Simulation summary

Formula & Space group & Case & Method & Remark & Result & observed \\
\hline
Mo1 S1 Se1 & No. 8 & free-standing 2D crystal, 3-layer-thick film & HSE06@PBE & - & calculated smallest valence-to-conduction band gap at the same k-point 1.828 eV & - \\
Ge4 S1 Te3 & - & free-standing 2D crystal & PBE & - & calculated electronic band gap 0.92 eV & - \\
Ag2 Mg1 & - & (001) thin film, t_film ≈ 10 Å, surface ∥ parent {0001}_hex & PBEsol & - & E_vac − EF 4.23 eV & - \\
Mg1 O2 Zn1 & No. 187 & (11-20)-oriented surface, 3.5 Å thick film & LDA & - & electron affinity (EA) 3.13 eV & - \\
Si4GeC3 & P-43m & neutral Si-on-Ge antisite, 32-atom cell, from the pure elements & PBE & - & defect formation energy -0.38 eV & - \\
Mg3 Pb2 Se6 Sn1 & No. 12 & - & PBEsol & - & orientationally averaged effective hole mass (harmonic average) 0.229 m0 & - \\
I3 Sb1 & - & free-standing 2D crystal & PBEsol & - & mean nearest-neighbour distance 3.012 Å; separation of the outermost nuclei along the surface normal 3.538 Å; a 7.431 Å; average distance from Sb to its 6 nearest neighbors 3.012 Å & - \\
Al1 Ga2 In3 P2 Sb4 & No. 5 & - & PET-MAD-S 1.6 (machine-learned potential) & - & bulk elastic modulus 52 GPa & - \\
Al1 Ga1 O3 & No. 148 & - & HSE06+D3(BJ) & - & calculated electronic band gap 5.62 eV & Al1 Ga1 O3 (alloy, R-3c): band gap = 6.45 eV (film, XPS energy-loss onset) \\
Mo3 W1 & No. 71 & Ta_Mo center (next to 6 Mo and 2 W), x_Ta = 6.67% & PBEsol & - & electronic DOS in a window of about ±0.4 eV centered on the Fermi energy 0.553 states/eV per atom & - \\
Nb1 Si4 W1 & No. 12 & Ta_Nb center, 1/6 substitution & LDA & - & electronic DOS in a window of about ±0.4 eV centered on the Fermi energy 0.266 states/eV per atom & - \\
Ge1 Si5 & No. 119 & neutral V_Ge center, supercell of 30 atoms, under germanium-rich conditions & PBEsol & - & defect formation energy 3.25 eV & - \\
Ge3 S1 Sb2 Se2 Te3 & No. 8 & - & r²SCAN & - & formation energy per atom -0.08 eV per atom & - \\
Hf3 S8 Ti1 & No. 10 & neutral V_Hf center (site 3 of 3), periodic cell with 24 atoms & r2SCAN+D3(BJ) & - & mean radial displacement of the defect's first coordination shell (positive outward) -0.018 Å; max. displacement of host atoms 0.028 Å & - \\
Pb2Ge2Se3Te3 & Cm & - & LDA & - & formation energy per atom -0.14 eV per atom & - \\
4H-SiC & - & (10-10)-oriented surface, 5.3 Å layer with hydrogen surface passivation & r²SCAN & - & electron affinity (EA) 1.72 eV & - \\
Cr1 Mo3 N4 & No. 164 & (10-10)-oriented surface, 12.3 Å thick film & r²SCAN & doubtful & E_vac − EF 4.81 eV & - \\
As2 Fe2 Rb1 & No. 139 & (1 0 1)-oriented surface, 10.7 Å thick film & PBEsol & doubtful & magnetization M 0.35 μB per atom & - \\
monoclinic InSe & C2/m & sheet, 2 layers & rev-vdW-DF2 & - & electron affinity (EA) 4.24 eV & InSe (layered, R3m): electron affinity = 4.45 eV (few layers) \\
Se2 Te2 Ti1 Zr1 & - & free-standing 2D crystal & r2SCAN+SOC & - & electronic DOS in a window of about ±0.4 eV centered on the Fermi energy 0.285 states/eV per atom & - \\
Cl6 Pb1 Zn1 & - & free-standing 2D crystal & PBEsol & - & valence band maximum below the vacuum level 7.92 eV & - \\
S5 Se1 Ti1 Zr1 & No. 6 & free-standing 2D crystal, 2-layer-thick film & HSE06 & doubtful: the run may have ended in a false, metastable or unconverged electronic or spin state & calculated smallest valence-to-conduction band gap at the same k-point 1.046 eV & - \\
In2AlSb3 & I-4m2 & Ge substituting for Al, 1 in 5 & PET-OMat-S (machine-learned potential) & - & ΔE_sub 0.77 eV & - \\
In1 Mn1 O3 & No. 194 & neutral V_O center (4-fold site), periodic cell with 30 atoms & vdW-DF & not the ground state & electronic DOS in a window of about ±0.4 eV centered on the Fermi energy 0.176 states/eV per atom; spin polarisation in the vicinity of the Fermi level 25.53 %; cell spin magnetic moment 23.35 Bohr magnetons; maximum site-projected spin moment 3.906 Bohr magnetons & - \\